[r2SCANh] TiCrSi3C5 [P3m1, no. 156]: average volume per atom = 11.1 Å³/atom
[HSE06] rock-salt InN [Fm-3m, no. 225], -2.4% biaxial strain in the (110) plane: average volume per atom = 12.1 Å³/atom; vs measured: unstrained InN (P63mc): volume 15.39 Å³/atom (diffraction)
[SCAN+rVV10] Li2AcInSe3S [Cm]: average volume per atom = 24.1 Å³/atom
[r2SCAN] SnPtSb [Pmn2_1, no. 31]: average volume per atom = 23.5 Å³/atom